{"compound": "TlKCl4 (001) surface", "space_group": "I41/a, No. 88", "system": "3.8 Å thick layer", "method": "DFT (PBEsol)", "calculated smallest direct gap [eV]": 3.172}
{"compound": "K2CsAt3 (11-20) surface", "space_group": "P-3m1, No. 164", "system": "10.4 Å thick layer", "method": "MS-PBEl", "calculated smallest direct gap [eV]": 3.430}
{"compound": "AlAsSiS", "space_group": "P3m1", "system": "sheet, 1 layer", "method": "HSE06+D3", "calculated smallest direct gap [eV]": 3.243, "hole mass (harmonic mean over directions) [m_e]": 0.175}
{"compound": "ordered Rb0.5Li0.5Br (001) surface", "space_group": "Immm, No. 71", "system": "7.7 Å thick layer", "method": "HSE12s", "calculated smallest direct gap [eV]": 5.032}
{"compound": "ZrBrCl", "space_group": "R3m, No. 160", "system": "2D sheet, 2L", "method": "HSE06+D3(BJ)", "calculated smallest direct gap [eV]": 1.777, "hole mass (harmonic mean over directions) [m_e]": 0.406}
{"compound": "MgCd3Se3Te", "space_group": "P3m1", "method": "hybrid DFT (HSE06)", "calculated smallest direct gap [eV]": 1.168, "hole mass (harmonic mean over directions) [m_e]": 0.345}
{"compound": "InGa3PAs3", "space_group": "P1", "method": "DFT-LDA", "remark": "doubtful: the gap is so narrow that the bands may be crossed or inverted", "calculated smallest direct gap [eV]": 0.037}
{"compound": "TlFrCl3", "system": "(110)-cut slab, ca. 8 Å thick, outermost chlorine exchanged for bromine", "method": "hybrid DFT (HSE06)", "calculated smallest direct gap [eV]": 2.713}
{"compound": "Cs3F2Cl (11-20) surface", "space_group": "P-3m1, No. 164", "system": "11.0 Å thick layer", "method": "r2SCAN+D4", "calculated smallest direct gap [eV]": 4.801}
{"compound": "LiBC (11-20) surface", "space_group": "P63/mmc, No. 194", "system": "8.2 Å thick layer", "method": "DFT (r2SCAN)", "calculated smallest direct gap [eV]": 1.534}
{"compound": "RaBe2P2", "space_group": "I4/mmm", "system": "(100) surface, 9.4 Å film", "method": "hybrid DFT (HSE06)", "calculated smallest direct gap [eV]": 0.742}
{"compound": "PoGa2Se4", "space_group": "I4/m", "system": "(100) surface, 11.3 Å film", "method": "DFT (PBEsol)", "calculated smallest direct gap [eV]": 1.059}
{"compound": "AlAg2BSe4 (100) surface", "space_group": "I-4, No. 82", "system": "8.6 Å thick layer", "method": "hybrid DFT (HSE06)", "calculated smallest direct gap [eV]": 2.027}
{"compound": "AuScBaSe3", "space_group": "P21/m, No. 11", "method": "DFT-LDA", "calculated smallest direct gap [eV]": 0.202}
{"compound": "Mg2ZnN2", "space_group": "C2/m", "system": "(100) surface, 13.9 Å film", "method": "HISS", "calculated smallest direct gap [eV]": 2.130}
{"compound": "InClBr2", "space_group": "C2, No. 5", "system": "2D sheet, 2L", "method": "HSE06+D3", "calculated smallest direct gap [eV]": 4.398}
{"compound": "HfCaO3", "space_group": "R-3, No. 148", "method": "hybrid DFT (HSE06)", "calculated smallest direct gap [eV]": 6.746}
{"compound": "ordered AlP0.6As0.4", "system": "(010)-cut slab, approximately 8 Å thick, {110} in cubic notation, with antimony replacing the outermost arsenic", "method": "hybrid DFT (HSE06)", "calculated smallest direct gap [eV]": 1.970}
{"compound": "Ga4BAs3Sb2 (11-20) surface", "space_group": "R3m, No. 160", "system": "4.0 Å thick layer", "method": "HISS", "calculated smallest direct gap [eV]": 2.392}
{"compound": "GaBiO3 (001) surface", "space_group": "P21/c, No. 14", "system": "15.1 Å thick layer", "method": "vdW-DF-C09", "calculated smallest direct gap [eV]": 3.078}
{"compound": "Ga4InP4As (010) surface", "space_group": "Cm, No. 8", "system": "5.9 Å thick layer", "method": "hybrid DFT (HSE06)", "calculated smallest direct gap [eV]": 1.471}
{"compound": "TlBr", "space_group": "P63/mmc", "system": "(10-10) surface, 11.6 Å film", "experimental value": "bulk TlBr (Pm-3m): smallest direct gap 3.05 eV (optical)", "method": "r2SCAN+rVV10+SOC", "calculated smallest direct gap [eV]": 2.232}
{"compound": "SnTa2O6 (010) surface", "space_group": "C2/m, No. 12", "system": "7.7 Å thick layer", "method": "hybrid DFT (HSE06)", "calculated smallest direct gap [eV]": 3.682}
{"compound": "SnPb4SeTe4 (11-20) surface", "space_group": "R-3m, No. 166", "system": "4.5 Å thick layer", "method": "DFT (PBEsol)", "calculated smallest direct gap [eV]": 1.029}